Computed values

Within rigid-ion Morse (force field), Mg3ZnO4 (Pmmm) (at 16 GPa) is found to have a mean atomic volume of 9 Å3/atom.

InAl3As2P2 (P3m1) was studied in HSE06, where its mean atomic volume equals 23 Å3/atom.

Within revTPSS, fct PtCo (+2% uniaxial deformation along [001], cell otherwise fixed) is found to have a magnetic moment of 1.1 μB/atom. Measurements on unstrained PtCo (P4/mmm) find a net moment of 1.2 μB/atom.

Within PBEsol, AlSc₃Si₂ (No. 71) (under +3.38% shear between [100] and [010]) (remark: without LO-TO splitting) is found to have a highest Γ-point phonon frequency of 391 cm^-1.

Within SCAN+rVV10, C (R-3m) (+2.4% uniaxial strain along [0001]) is found to have an energy relative to the unstrained structure of 0.453 meV/atom and a σ (uniaxial, tension positive) of 0.870 GPa.

Within LDA, Ga₂TaTi₃C₂ (No. 156) is found to have a mean atomic volume of 13 Å3/atom.

Within PBEsol, Sn3Si4Ge7 (R3m) is found to have a mean atomic volume of 24 Å3/atom.

Within PBEsol, ordered ZnS₀.₂Se₀.₈ (No. 82) is found to have an E_form of -0.7 eV atom⁻¹.

Within AM05, ordered Mg₀.₅Hg₀.₅Se₀.₇₅Te₀.₂₅ (No. 156) (biaxial ε_∥ = +1%, (0001) plane) is found to have a mean atomic volume of 30 Å3/atom.

Within r²SCAN, OsCeNaH₆ (No. 216) (pressure: 8 GPa) is found to have a magnetic moment of 0.1 μB/atom.

Within PBE0-1/3, Cd2OSe (Pnma) is found to have a calculated energy band gap of 1.6 eV.

AlSeCl₇ (No. 1) (pressure: 6 GPa) was studied in rVV10, where its lowest zone-center optical phonon frequency (negative if imaginary) equals 69.06 cm^-1.

PtSeSO₈ (No. 8) (biaxial ε_∥ = -1.6%, (010) plane) was studied in PET-OMat-S+D3(BJ) (machine-learned potential), where its lowest zone-center optical phonon frequency (negative if imaginary) equals 70.05 cm^-1.

CuNa₂CsO₂ (No. 139) was studied in r²SCAN, where its CBM effective mass equals 0.55 m0.

NbP (No. 63) was studied in HSE06 (remark: without LO-TO splitting), where its highest Γ-point phonon frequency equals 430 cm^-1. In experiments on NbP (I41md), the highest zone-centre phonon is 391 cm⁻¹ (single crystal, Raman at room temperature).

Within HISS+SOC, ordered Mo₀.₇₅W₀.₂₅O₃ (No. 1) is found to have a calculated E_g^dir of 3.434 eV.

PbMg₂SiAs₄ (No. 82) was studied in HSE06, where its calculated energy band gap equals 1.3 eV.

Within r2SCAN+D4, CdBaOSe (No. 186) is found to have an ε(0) of 11.

Within PBEsol, HgPt3Al8 (Pm-3m) is found to have an E_form of -0.7 eV atom⁻¹.

Ir₂NiTa (No. 119) was studied in MS-B86bl, where its mean atomic volume equals 14 Å3/atom.

SnCdO₃ (No. 161) was studied in MACE-MPA-0 (machine-learned potential), where its G_H equals 66.92 GPa, its E_Hill equals 174.3 GPa, its elastic constant C11 equals 273.7 GPa, its elastic constant C12 equals 130.4 GPa, its elastic constant C13 equals 96.55 GPa and its elastic constant C33 equals 176.0 GPa.

Within r²SCAN, CdHgS2 (P-4m2) (1 + 1 superlattice) is found to have a calculated energy band gap of 0.6 eV.

Within PET-OMat-S (machine-learned potential), ordered AgIn₀.₅Ga₀.₅O₂ (No. 51) is found to have a lowest zone-center optical phonon frequency (negative if imaginary) of 29.60 cm^-1, an average κ_L at 300 K of 8.250 W/(m K) and an average lattice thermal conductivity of the isotopically pure crystal at 300 K of 8.285 W/(m K).

Al₃Rh₂ (No. 139) was studied in r²SCAN, where its calculated energy band gap equals 0.0 eV.

TaNb3CN (Cm) was studied in r²SCAN, where its mean Nb-site bond distance (CN = 3) equals 2.181 Å.

Within r²SCAN, ordered Sn₀.₅Ge₀.₂₅Si₀.₂₅ (No. 25) (biaxial ε_∥ = +1.5%, (001) plane) is found to have an a-axis length of 4.306 Å, a lattice parameter b of 4.363 Å, a length of lattice vector c of 6.041 Å, a volumetric mass density of 4.948 g cm⁻³, an avg. NN distance r_NN of 2.577 Å and a shortest Sn–neighbor distance in the first coordination shell of 2.624 Å.

In₂SSe₂ (No. 9) was studied in r²SCAN, where its volumetric mass density equals 4.773 g cm⁻³, its avg. NN distance r_NN equals 2.495 Å, its a-axis length equals 12.27 Å, its lattice parameter b equals 7.079 Å, its length of lattice vector c equals 7.872 Å and its lattice angle β of the conventional cell equals 121.3 degrees.

Ag₅Mg (No. 216) was studied in HISS (remark: without LO-TO splitting), where its highest Γ-point phonon frequency equals 253 cm^-1.

V₂TaSiC₄ (No. 156) was studied in optB88-vdW, where its mean atomic volume equals 12 Å3/atom.

Within Stillinger-Weber (force field), Zn₃Cd₄S₅Te₂ (No. 160) (biaxial ε_∥ = -0.5%, (0001) plane) is found to have a mean atomic volume of 25 Å3/atom.

Within SCAN, YNaS₂ (No. 166) is found to have a mean atomic volume of 22 Å3/atom. Experiment gives YNaS2 (R-3m) a volume of 22.49 Å³/atom (302 K, diffraction).

ZrWC₂ (No. 166) was studied in r2SCAN+SOC, where its electronic density of states near the Fermi level (within about 0.2 eV) equals 0.275 states/eV per atom and its average Fermi velocity equals 6.103 10⁵ m/s.